How well do first-principles methods describe B2 SrCd?

Volume. Calculations give 35.26 Å³/atom with revPBE, 31.48 Å³/atom with GGA-PBEsol, 32.78 Å³/atom with PBE+SOC, 33.19 Å³/atom with PBE+D3, 33.95 Å³/atom with MACE-MPA-0 (machine-learned potential), 34.03 Å³/atom with SevenNet-0 (machine-learned potential), 29.71 Å³/atom with DFT-LDA, 33.66 Å³/atom with GGA-PBE, 33.8 Å³/atom with PET-OMat-S (machine-learned potential), 29.56 Å³/atom with PBEsol+D3(BJ), 32.98 Å³/atom with r²SCAN, 33.87 Å³/atom with CHGNet 0.3.0 (machine-learned potential), 31.2 Å³/atom with PET-OMAD-S (machine-learned potential) and 35.23 Å³/atom with LAK. In the lab it is 32.07 Å³/atom (diffraction).

Lattice constant a. Calculations give 4.068 Å with GGA-PBE, 3.978 Å with GGA-PBEsol and 4.041 Å with r²SCAN. Measurements give 4.011 Å (CsCl type) and 4.003 Å (diffraction).